Calculated properties

Th3P4-type Np3As4 by OFR2 → electronic DOS in a window of about ±0.4 eV centered on the Fermi energy 1.343 states/eV per atom, spin polarization near EF 84.97 %, maximum spin magnetic moment on a single atom 3.114 μ_B [measured: ordered moment 1.7 μB (for Np, 0 K, Mössbauer spectroscopy)]
YNiGa (Pnma) by r2SCAN → unit cell dimension a 6.913 Å, length of lattice vector b 4.294 Å, unit-cell parameter c 7.205 Å
SrCaAuP (Cm) by r2SCAN+rVV10 → mixing energy relative to Sr2AuP and Ca2AuP in the R3m structure 12.98 meV/atom
BaZnGa2Al (No. 119), neutral Al on the Zn site, 25-atom cell, from the pure elements by MACE-MPA-0 (machine-learned potential) → formation energy E_f -0.1 eV
CsRbH2Br3Cl (No. 5) by SCAN+rVV10 → orientationally averaged effective hole mass (harmonic average) 1.164 m_e, mixing energy relative to CsRbH2Cl4 and CsRbH2Br4 in the I422 structure -2.138 meV/atom
Cu3Au-type Ni3In by PBEsol → unit cell dimension a 3.683 Å, crystal density 9.671 g/cm^3, average nearest-neighbor distance 2.604 Å, average bond length from Ni to its 12 closest atoms 2.604 Å [measured: a = 3.75 Å (powder)]
3R-cuprous aluminate, Pb substitutional on Cu, 6.25% Pb by r2SCAN+rVV10 → net spin magnetization integrated over the cell 1 μ_B, maximum spin magnetic moment on a single atom 0.073 μ_B
SnGe7 (No. 44), neutral Sn vacancy defect, 32-atom cell by r2SCAN → average outward displacement of the defect's nearest neighbors -0.249 Å, maximum atomic displacement in the host lattice 0.365 Å
RuSn2 (No. 140), Ge substitutional on Sn, 25% Ge by PBEsol+DMFT → largest screened d-shell local moment in the paramagnetic phase 0.101 μ_B, max. d-shell μ_inst 1.461 μ_B
Ba3La4O9 (No. 146), S substitutional on O (site 3 of 3), 1 in 18 by SevenNet-0 (machine-learned potential) → energy of substitution 1.9 eV
(11-20)-oriented TlNiGaF6 surface (No. 149), 5.2 Å film by r2SCAN → γ_surf 0.5 J m⁻²
Co5Pt3Ni6 (No. 156) by r2SCAN → electronic DOS in a window of about ±0.4 eV centered on the Fermi energy 1.017 states/eV per atom, spin polarization near EF -70.65 %, maximum spin magnetic moment on a single atom 2.014 μ_B